Calculated properties

Ga2InAl3Sb6 [P1] by PET-OMAD-S (machine-learned potential) -> V/N 29.7 A^3/atom
fluorite-type nickel disilicide (1 1 1) surface, 6.2-Å-thick slab by DFT-PBE -> average DOS within approximately ±0.2 eV of the Fermi level 0.438 states/eV per atom
ZrVS4 [P-6m2], As substituting for S (next to 3 Zr), under +1% of biaxial strain in the (0001) plane, 1 in 16 by MACE-MPA-0 (machine-learned potential) (remark: doubtful: it includes the strain energy of another functional's geometry) -> substitution energy E_sub 1.92 eV
MoHfCN (11-20) surface [P3m1], 5.9-Å-thick slab by DFT-PBE -> average DOS within approximately ±0.2 eV of the Fermi level 0.569 states/eV per atom
Co2Hf3Ge3 (0 0 1) surface [Cmcm], 13.2-Å-thick slab by DFT-PBE -> work function 4.44 eV
ordered In0.5Ga0.5P0.25Sb0.125As0.625 [Fmm2] by DFT-PBE -> average nearest-neighbor distance around Sb (CN = 4) 2.718 Å
ordered InTe0.5Se0.5 [P1], selenium-site sulfur (site 3 of 4), 1 in every 8 substituted by PBE+D3(BJ) -> lattice parameter a 4.287 Å, b lattice parameter 6.416 Å, lattice parameter c 17.48 Å, average bond length at the dopant site (3 nearest neighbors) 2.636 Å, relative change in volume per atom -0.597 %
ordered CoSi0.25Ge0.75 [R3], silicon-site antimony, 1 in every 4 substituted by rev-vdW-DF2 -> substitution energy E_sub 2.17 eV
ordered Ge0.8Si0.2 (1 0 0) surface [C2/m], H-terminated 17.2 Å slab by DFT (LDA) (remark: doubtful: it includes the strain energy of another functional's geometry) -> surface formation energy with respect to the bulk and H2 molecules 0.188 J m⁻²
MgCaO4 [P2_1/c], neutral calcium-on-magnesium antisite defect, 24-atom supercell, elemental reference states by DFT-PBEsol -> ΔEf -0.43 eV
ordered Sn0.5Ge0.5 [F-43m], tin-site gallium, 1 in every 16 substituted by DFT-PBEsol -> lattice parameter a 6.082 Å, average bond length at the dopant site (4 nearest neighbors) 2.485 Å, relative change in volume per atom -1.375 %
BaSrSbVO6 [F-43m] by DFT (r2SCAN) -> largest on-site spin moment 1.856 Bohr magnetons
ordered Sn0.25Si0.25Ge0.5 (11-20) surface [P3m1], H-terminated 6.2 Å slab by DFT-PBEsol -> nucleus-to-nucleus film thickness excluding hydrogen atoms 4.193 Å, smallest separation between two non-hydrogen atoms 2.400 Å
δ′-niobium(III) nitride (10-10) surface [P6_3/mmc], 7.7-Å-thick slab by DFT-PBEsol -> work function 3.14 eV [experiment: NbN (phase not stated): work function 3.92 eV]
HfTa2C3 [Immm] by DFT-PBEsol -> average DOS within approximately ±0.2 eV of the Fermi level 0.276 states/eV per atom
TiMoN2 [P-3m1], (10-10) surface, 7.4 Å film by DFT-PBE -> average DOS within approximately ±0.2 eV of the Fermi level 0.601 states/eV per atom
ordered Mg0.25Cd0.25Zn0.5O [Pm], neutral cadmium-on-magnesium antisite defect, 32-atom supercell, elemental reference states by DFT-PBEsol -> ΔEf 3.34 eV
α-HGaO2 [Pnma], (010) surface, 7.4 Å film by HSE06@PBE -> calculated E_gap 4.33 eV [experiment: HGaO2 (Pnma): band gap 4.9 eV (nanostructure, UV-vis absorption)]
2H-copper(I) gallium oxide by DFT-PBE -> calculated width of the largest electronic gap close to EF 0.998 eV, calculated E_LUMO − E_HOMO 0.998 eV [experiment: CuGaO2 (delafossite): optical gap 3.6 eV (direct absorption edge)]
V4C3N [Pm-3m], neutral vacant nitrogen site, 32-atom host supercell by DFT-PBEsol -> average nearest-neighbor outward relaxation at the defect site 0.151 Å, largest host-atom relaxation distance 0.151 Å
M'-type yttrium orthotantalate, tantalum-site hafnium, 1 in every 4 substituted by DFT-PBEsol (remark: doubtful) -> substitution energy E_sub 0.95 eV
bcc elemental iron, substitutional molybdenum, 1 in every 32 substituted by MACE-MPA-0 (machine-learned potential) -> substitution energy E_sub 0.16 eV
silver monoiodide (AgI) [I-4m2], (001) biaxial strain, ε∥ = +3% by hybrid DFT (HSE06) -> calculated width of the largest electronic gap close to EF 2.465 eV, calculated E_LUMO − E_HOMO 2.465 eV [experiment: unstrained AgI (cubic): band gap 2.8 eV]
fcc La [Fm-3m], Li substituting for La, 1 in 27 by WC (remark: doubtful: the cells may differ in a second way, such as a distortion that only some of them made, so their differences needn't come from the stated change) -> average DOS within approximately ±0.4 eV of the Fermi level 1.569 states/eV per atom
Hf3Ge2 (1 0 0) surface [P4/mbm], 7.1-Å-thick slab by DFT-PBEsol -> work function 3.98 eV
MoBaS4 (0 0 1) surface [I4_1/a], 16.2-Å-thick slab by DFT (r2SCAN) -> surface formation energy 0.19 J m⁻²
ordered YNbN2Se0.5S0.5 [P-6m2], nitrogen-site carbon (3-fold site), 25% C substitution by WC (remark: doubtful) -> M_tot per cell 0.344 Bohr magnetons, largest on-site spin moment 0.129 Bohr magnetons
ordered Sn0.625Si0.375 [P-43m] by DFT-PBEsol -> ΔHf 0.13 eV/atom
CoC2N2S2 [C2/m] by rVV10 -> magnetic moment per atom 0.14 Bohr magnetons per atom
GeSi9 [I-4], As substituting for Ge, 1 in 4 by DFT-PBE -> substitution energy E_sub 0.44 eV
Zn2Al3, (010) film, about 14 Å thick ({110} on the underlying cubic axes) by PBEsol+D3(BJ) -> work function 4.07 eV
ZrTiSe2Te2 [Pm], sheet, 3 layers by PBE+D3(BJ) (remark: doubtful) -> work function 5.03 eV